Task: estimate the DFT (PBEsol) result for Cd1 Eu1 P2 Zn1 (P3m1, #156) (-1.5% biaxial strain in the (11-20) plane).
Answer: calculated E_gap 0.00 eV

Q: What does PBE+D3(BJ) give for zinc-blende InP (F-43m, #216) (remark: doubtful)?
A: The one-third of the trace of the high-frequency dielectric tensor is 11.47 and the static refractive index n(0) averaged over directions is 3.387.
When it is measured, the electronic permittivity is 9.6 (table mostly at 300 K) and the refractive index is 3.45 (zincblende, 298 K).

Task: estimate the PET-OMAD-S+D3(BJ) (machine-learned potential) result for Br1 Hg1 P1 Sr1 (Pmm2, #25) (+1% uniaxial strain along [001]).
Answer: mean atomic volume 27.0 Å³ per atom

Task: estimate the DFT (LDA) result for a 2D sheet of Te2 Ti1 (+3.6% biaxial strain in its plane).
Answer: work function φ 5.17 eV

Task: estimate the DFT (r2SCAN) result for Bi (C2/m, #12).
Answer: mean atomic volume 33.9 Å³ per atom
Experiment gives Bi (R-3m) a volume of 35.38 Å³/atom (diffraction).

Task: estimate the PET-OMAD-S (machine-learned potential) result for Ge1 Pd1 Ta1 (P4/nmm, #129).
Answer: C11 187.7 GPa, C12 148.5 GPa, C13 109.2 GPa, C33 324.0 GPa and C44 -50.01 GPa

Q: What does DFT (PBE) give for La2 Ni1 S4 (I4/mmm, #139) (-1% uniaxial strain along [001])?
A: The mean atomic volume is 23.1 Å³ per atom.

Task: estimate the GFN1-xTB (tight binding) result for zinc-blende GaAs (F-43m, #216) (-1.5% biaxial strain in the (110) plane) (remark: without LO-TO splitting).
Answer: highest optical phonon frequency at Γ 226 cm-1
Experiment gives unstrained GaAs (F-43m) a highest zone-centre phonon of 268.2 cm⁻¹ (far-infrared ellipsometry).

Q: What does DFT (PBE) give for ordered Ca₀.₅Ba₀.₅TiO₃ (Pmm2, #25)?
A: The ΔE_f is -3.09 eV/atom.

Task: estimate the DFT (r2SCAN) result for F8 Li2 Mn1 Zr1 (I-4, #82).
Answer: maximum local spin moment 4.650 μ_B

Q: What does GW (G0W0@PBE) give for 1T-SnSe2 (P-3m1) (+4.5% shear strain between [1-100] and [11-20])?
A: The calculated smallest direct gap is 1.321 eV.
Measurements on unstrained SnSe2 (CdI2 type, P-3m1) find a smallest direct gap of 1.62 eV (single crystal, 300 K, forbidden direct transitions, optical absorption edge).

Task: estimate the DFT (LDA) result for Co2 La2 O3 Se2 (I4/mmm, #139) (spins ferromagnetic).
Answer: calculated E_gap 0.00 eV
As measured, Co2 La2 O3 Se2 (I4/mmm) has an optical gap of 1.4 eV (powder, absorption onset).

Q: What does Stillinger-Weber (force field) give for ordered HgS₀.₅Se₀.₂₅Te₀.₂₅ (P3m1, #156) (remark: without LO-TO splitting)?
A: The highest optical phonon frequency at Γ is 335 cm-1.

Task: estimate the DFT (r2SCAN) result for YVCoAu (Amm2).
Answer: calculated E_gap 0.00 eV

Q: What does WC give for Zn2TeSe (P-4m2) (+1% biaxial strain in the (100) plane, other dimensions held)?
A: The calculated smallest direct gap is 0.626 eV.
As measured, unstrained ZnSe0.5Te0.5 (alloy, F-43m) has a band gap of 2.3 eV.

Task: estimate the DFT (PBEsol) result for Al1 Cd1 In1 O4 (R3m, #160) (-0.75% biaxial strain in the (0001) plane).
Answer: harmonic average of the effective mass of holes over crystal directions 2.416 mₑ, E(ε) − E(0) 1.019 meV per atom and average in-plane stress (σ_xx + σ_yy)/2 (tensile > 0) -1.774 GPa